crystal  symmetry  theory  result  lab value
niobium tin carbide MAX phase  P6_3/mmc  vdW-DF3-opt2  unit-cell parameter a 3.255 Å; unit-cell parameter c 13.776 Å  a = 3.2, c = 13.8 Å
BaSO4  Pnma  revTPSS  unit-cell parameter a 8.938 Å; unit-cell parameter b 5.457 Å; unit-cell parameter c 7.198 Å  a = 8.88 Å (oP24, on the paper's own axes)
orthorhombic Cd4P2I3  Pbca  revPBE  unit-cell parameter a 12.946 Å; unit-cell parameter b 13.438 Å; unit-cell parameter c 13.088 Å  a = 12.654, b = 12.89, c = 12.725 Å (diffraction, on the paper's own axes)
orthorhombic dicalcium cuprate  Immm  LDA  unit-cell parameter a 3.181 Å; unit-cell parameter b 3.727 Å; unit-cell parameter c 11.866 Å  a = 3.259, b = 3.779, c = 12.239 Å (diffraction, on the paper's own axes)
fcc iridium  -  LDA  unit-cell parameter a 3.811 Å  a = 3.84 Å
orthorhombic silicon diselenide  -  r2SCAN+D3  unit-cell parameter a 5.944 Å; unit-cell parameter b 9.687 Å; unit-cell parameter c 5.840 Å  a = 5.998 Å (structure determination, on the paper's own axes)
Ca4GdO(BO3)3  Cm  PBE0  unit-cell parameter a 8.088 Å; unit-cell parameter b 16.029 Å; unit-cell parameter c 3.558 Å; β 101.35 deg  a = 8.105, b = 16.032, c = 3.56 Å (295 K, powder XRD, on the paper's own axes)
spinel iron(II) chromite  -  revTPSS  unit-cell parameter a 8.347 Å  a = 8.376 Å (spinel)
rutile MnF2  P42/mnm  revTPSS  unit-cell parameter a 4.899 Å; unit-cell parameter c 3.306 Å  a = 4.873 Å (rutile)
beta-cadmium diphosphide  P4_32_12  r²SCAN  unit-cell parameter a 5.318 Å; unit-cell parameter c 19.835 Å  a = 5.277, c = 19.753 Å
tetragonal NaAlGe  P4/nmm  vdW-DF-cx  unit-cell parameter a 4.158 Å; unit-cell parameter c 7.393 Å  a = 4.163, c = 7.415 Å (anti-PbFCl type, single crystal, single-crystal XRD)
Ba2ZnSi2O7  C2/c  PBE0  unit-cell parameter a 8.446 Å; unit-cell parameter b 10.750 Å; unit-cell parameter c 8.462 Å; β 110.88 deg  -